Simulation summary

When rhombohedral V₃Al₃As₈ (space group R3) is calculated with PBEsol, the volume is 24.3 Å³/atom.

We ran r2SCAN on rhombohedral HgPbF₃ (space group R3c) (lattice fixed to that of CaHgF₃) and found that its density of states within about 0.2 eV of the Fermi level is 0.495 states/eV per atom.

When cubic Ni (nickel) (space group Fm-3m) is calculated with WC, the net magnetic moment is 0.60 μB/atom. In the lab, it shows a saturation moment per atom of 0.61 μB (fcc, 298 K).

We ran SevenNet-0 (machine-learned potential) on rhombohedral NiAgSbCl (space group R3m) (remark: doubtful: it relaxed to a cell whose proportions differ from the given one's by over 8%) and found that its elastic constant C11 is 37.51 GPa, its elastic constant C12 is 54.36 GPa, its elastic constant C13 is 42.21 GPa, its elastic constant C33 is 87.86 GPa and its elastic constant C44 is -11.29 GPa.

When In2GaAl2P5 (space group R3m) (+0.5% biaxial strain in the (10-10) plane) is calculated with PET-MAD-S 1.6+D3(BJ) (machine-learned potential), the energy relative to the unstrained cell is 0.551 meV/atom and the mean in-plane stress, positive in tension is 0.752 GPa.

When monoclinic GeSi₂O₆ (space group C2) (+2.4% uniaxial deformation along [001]) is calculated with PBEsol, the lattice constant a is 8.601 Å, the lattice constant b is 4.912 Å, the lattice constant c is 5.637 Å, the density is 3.135 g/cm³, the mean distance to the nearest neighbour is 1.640 Å and the shortest distance from Si to its first shell of neighbours is 1.623 Å.

When In3GaSe4 (space group P3m1) (-0.5% uniaxial strain along [0001]) is calculated with PBE+D3(BJ) (remark: without LO-TO splitting), the highest zone-center phonon frequency is 257 cm-1.

When IrCo3 (space group P-6m2) (-1% biaxial strain in the (0001) plane) is calculated with PBEsol, the strain normal to the (0001) plane is 0.638 %.

When cubic CdLi₂Sb (space group Fm-3m) is calculated with PET-MAD-S 1.6 (machine-learned potential) (remark: without LO-TO splitting), the highest zone-center phonon frequency is 283 cm-1.

When Sn3SSeTe (space group P3m1) is calculated with LDA+SOC, the calculated smallest direct gap is 0.192 eV.

We ran PBEsol on monoclinic Sn₂Ni₂CuAg₃ (space group Pm) (shear strain of +4.5% between the [100] and [010] directions) and found that its density of states within about 0.2 eV of the Fermi level is 0.442 states/eV per atom, its energy relative to the unstrained cell is 1.614 meV/atom and its shear stress is 0.708 GPa.

When monoclinic Zn₂SSe (space group Cm) is calculated with PBEsol, the formation energy is -0.73 eV/atom.

We ran PBEsol on a nanosheet of SnVSe₄ (uniaxial ΔL/L0 = +1% along the in-plane direction orthogonal to a shortest lattice vector) (remark: doubtful) and found that its net magnetic moment is 0.11 μB/atom.

We ran LAK on tetragonal AlIn₂NSb₂ (space group I-4m2) and found that its volume is 27.0 Å³/atom.

When spinel CdIn₂Se₄ (space group Fd-3m) is calculated with r2SCAN, the calculated band gap is 0.82 eV. When CdIn2Se4 (P-42m) is measured, the band gap is 1.55 eV (photocurrent spectral response in a photoelectrochemical cell).

When monoclinic AlGaLi₂O₄ (space group C2/m) is calculated with GLLB-SC (remark: doubtful), the hole mass (harmonic mean over directions) is 1.358 m_e.

We ran PBE on orthorhombic Hf₂ZrBa₃O₉ (space group Cmmm) and found that its density is 7.434 g/cm³, its mean distance to the nearest neighbour is 2.274 Å, its lattice constant a is 5.958 Å, its lattice constant b is 17.87 Å, its lattice constant c is 4.212 Å and its mean distance from the Hf site to its 6 nearest neighbours is 2.102 Å.

We ran WC on monoclinic NiIr₂CoSi₄ (space group Pm) and found that its density of states within about 0.2 eV of the Fermi level is 0.304 states/eV per atom.

When trigonal Al₂PAs (space group P3m1) (-1.5% (11-20) biaxial strain) is calculated with HSE06@PBE, the calculated band gap is 1.99 eV.

We ran SevenNet-l3i5+D3(BJ) (machine-learned potential) on YInO3 (space group R32) and found that its bulk modulus is 146 GPa.

We ran PBEsol on trigonal InCu₂ScO₄ (space group P-3m1) (+3% equibiaxial strain in (0001), other strain components zero) and found that its energy relative to the unstrained cell is 16.08 meV/atom.

When tetragonal WSnO₅ (space group I4mm) is calculated with r2SCAN, the volume is 18.6 Å³/atom.

We ran HSE06@PBE on ZB indium monophosphide (+2% (001) biaxial strain) and found that its calculated smallest direct gap is 0.829 eV. Measurements on unstrained InP (zincblende, F-43m) find a band gap of 1.34 eV (300 K, direct).

When monoclinic Sn₄Ge₃Si₅ (space group Cm) (+1% (010) biaxial strain) is calculated with r2SCAN, the density of states within about 0.4 eV of the Fermi level is 0.040 states/eV per atom.